crystal  space group  case  method  remark  result  expt.
Ge1 Ir1 Pd1 Si1  #6  -  LDA  -  a 5.471 Å; unit-cell parameter b 3.525 Å; cell parameter along the c axis 6.083 Å; density 11.30 g/cm^3; mean nearest-neighbor separation 2.420 Å; conventional-cell β 90.10 deg  -
Bi2 Ga2 Ge1 Te7  #164  -  PBE  -  calculated energy gap 0.00 eV  -
Al3 B4 N8 Y1  #25  -  PBE+D3(BJ)  -  volume 10.5 Å³/atom  -
bismuth scandium oxide (BiScO3)  #99  at 5 GPa  HSEsol  -  calculated lowest direct bandgap 3.596 eV  -
As1 F1 Tl4  #166  -  r2SCAN  doubtful  electronic DOS in a window of about ±0.2 eV centered on the Fermi energy 0.324 states/eV per atom  -
O5 S1 Ti1  #62  -0.8% (001) biaxial strain  PBEsol  -  a 11.02 Å; unit-cell parameter b 5.213 Å; cell parameter along the c axis 6.639 Å; density 2.785 g/cm^3; mean nearest-neighbor separation 1.559 Å; distance from sulfur to the closest atom in its first coordination shell 1.462 Å  O5 S1 Ti1 (Pnma): a = 10.953, b = 5.152, c = 6.426 Å (298 K, diffraction, on the paper's own axes); unstrained O5 S1 Ti1 (phase not stated): density 2.96 g/cm³
HgPbSeTe  R3m  -  PBE  without LO-TO splitting  highest Γ-point phonon frequency 136 cm^-1  -
ReMoO5  Cc  -  PBE  -  volume 11.9 Å³/atom  -
stannic oxide (SnO2)  -  atomically thin sheet  PBEsol  -  lowest zone-center optical phonon frequency (negative if imaginary) 401.3 cm^-1  -
Al1 Nb1 O2 Se2  #65  -  PBEsol  -  volume 15.2 Å³/atom  -
4H-carborundum  -  -1.5% (0001) biaxial strain  PBE  -  E_strained − E_unstrained 8.899 meV atom⁻¹; half-trace of the in-plane stress tensor (compression negative) -9.262 GPa  -
SnSc2Se4  -  sheet  r2SCAN+rVV10  doubtful  electron affinity χ 4.98 eV  -